DFT results

AlBP2 (space group P3m1), -1% uniaxial strain along [11-20] by r2SCAN meta-GGA → computed lowest direct bandgap 1.563 eV
monoclinic Li2YScSeS3 (space group Pm) by vdW-DF-cx → computed lowest direct bandgap 1.510 eV
orthorhombic LaBrI2 (space group Cmcm), +1.5% biaxial strain in the (010) plane by HSE06+D3 → computed lowest direct bandgap 3.554 eV, strain energy 3.307 meV/atom, mean in-plane stress σ∥ (positive = tensile) 0.925 GPa
tetragonal Cs2MgH4 (space group I4/mmm) by DD-RSH-CAM → computed lowest direct bandgap 5.426 eV
tetragonal AgGaSnO4 (space group I-4) by vdW-DF3-opt1 → computed lowest direct bandgap 0.622 eV
trigonal Cd3Hg2Zn3S8 (space group P3m1), -3% biaxial strain in the (0001) plane by WC → computed lowest direct bandgap 0.413 eV
triclinic CH2N4 (space group P1), at 6 GPa by HSE06+D3(BJ) → computed lowest direct bandgap 6.852 eV
chalcopyrite Ga0.5Al0.5N, +2.4% biaxial strain in the (100) plane by DD-RSH-CAM → computed lowest direct bandgap 4.473 eV
monoclinic Na2SnMg2Te4 (space group C2/m) by mBJ → computed lowest direct bandgap 1.495 eV
orthorhombic CsRbLi2Hg2Se4 (space group Cmm2) by AM05 → computed lowest direct bandgap 1.985 eV
alpha-quartz SiO2 (space group P3_221), +1% biaxial strain in the (0001) plane by HSE06 hybrid DFT → computed lowest direct bandgap 8.060 eV [observed: unstrained SiO2 (P42/mnm): optical gap = 8.75 eV (single crystal, 290 K, optical absorption threshold)]
AlB2N3 (space group P3m1), +1% uniaxial strain along [11-20] by HSE06 hybrid DFT → computed lowest direct bandgap 5.727 eV
rhombohedral HInO2 (space group R3m) by DSH → computed lowest direct bandgap 5.325 eV [observed: HInO2 (Pmn21): optical gap = 3.7 eV (at an unstated temperature, by diffuse reflectance, on a powder)]
monoclinic ordered Ga0.25Al0.75N (space group C2/m), -1.5% biaxial strain in the (001) plane, other dimensions held by M08-SO → computed lowest direct bandgap 8.643 eV [observed: Ga0.25Al0.75N (alloy, P63mc): band gap = 5.2 eV (film, doped, 295 K, photoluminescence)]
Ga2AlN2P (space group Imm2), +0.8% biaxial strain in the (001) plane by r2SCAN0 → computed lowest direct bandgap 2.158 eV
Tl2BaSn2Te4 (space group C2/m), +3% uniaxial strain along [010] by r2SCAN+rVV10 → computed lowest direct bandgap 0.933 eV
Zn2GeO4 (space group I-42m) by HSE06 hybrid DFT → computed lowest direct bandgap 3.982 eV [observed: Zn2GeO4 (R-3): band gap = 4.4 eV (powder, diffuse reflectance)]
1T-PtS2, -1.5% biaxial strain in the (10-10) plane by HISS → computed lowest direct bandgap 2.080 eV
monoclinic ZnV2O6 (space group C2) by HSE06 hybrid DFT (remark: doubtful: a label or description may not fit the structure that was computed) → computed lowest direct bandgap 4.195 eV [observed: ZnV2O6 (C2/m): smallest direct gap = 2.6 eV (powder, diffuse reflectance)]
β-WO3 (space group Pbcn), -1% uniaxial strain along [100] by DFT (PBEsol) → computed lowest direct bandgap 1.328 eV [observed: unstrained WO3 (P21/c): smallest direct gap = 3.5 eV (direct optical gap, photoelectrochemical)]
rhombohedral GaAlB3N5 (space group R3m) by r2SCAN+D4 → computed lowest direct bandgap 4.007 eV
tetragonal B2NP (space group P-4m2) by RS-DDH → computed lowest direct bandgap 2.103 eV
GaPSiSe (space group P3m1) by HSE06+D3(BJ) → computed lowest direct bandgap 2.348 eV
FrScTe2 (space group P63/mmc) by DD-PBE0 → computed lowest direct bandgap 1.931 eV